When Sc4C3 (I-43d) is calculated with HSE06, the theoretical largest gap near E_F is 1.056 eV and the theoretical highest occupied to lowest unoccupied eigenvalue gap is 1.056 eV.
When titanium orthosilicate (F-43m, cubic) is calculated with PBEsol, the theoretical largest gap near E_F is 4.095 eV and the theoretical highest occupied to lowest unoccupied eigenvalue gap is 4.095 eV.
We ran PBEsol on a Ra substitutional on K in KBe2BO3F2 (R32, rhombohedral) (1/4 substitution) and found that its theoretical largest gap near E_F is 5.631 eV and its theoretical highest occupied to lowest unoccupied eigenvalue gap is 0.000 eV. In the lab, undoped KBe2BO3F2 (R32) shows an optical gap of 8.45 eV (UV absorption edge).
When the neutral O vacancy in portlandite CaH2O2 (45-atom host supercell) is calculated with rVV10, the theoretical largest gap near E_F is 4.005 eV and the theoretical highest occupied to lowest unoccupied eigenvalue gap is 4.005 eV.
We ran OFR2 on the neutral N vacancy (site 4 of 4) in In3Al3B2N8 (Cmm2, orthorhombic) (32-atom host supercell) and found that its theoretical largest gap near E_F is 0.693 eV and its theoretical highest occupied to lowest unoccupied eigenvalue gap is 0.225 eV.
We ran DD-RSH-CAM on the neutral F vacancy in RaCdSbF (P4/nmm, tetragonal) (32-atom host supercell) and found that its theoretical largest gap near E_F is 0.290 eV and its largest single-site spin moment (m_max) is 0.057 μ_B.
We ran TM on a neutral S self-interstitial in KTaS5 (P2_1/c, monoclinic) (56-atom host supercell) and found that its theoretical largest gap near E_F is 1.503 eV and its theoretical highest occupied to lowest unoccupied eigenvalue gap is 1.503 eV.
When a neutral Sn-on-S antisite (site 2 of 2) in Sn3PS4F3 (R3) (33-atom cell) is calculated with BEEF-vdW, the theoretical largest gap near E_F is 0.825 eV and the theoretical highest occupied to lowest unoccupied eigenvalue gap is 0.825 eV.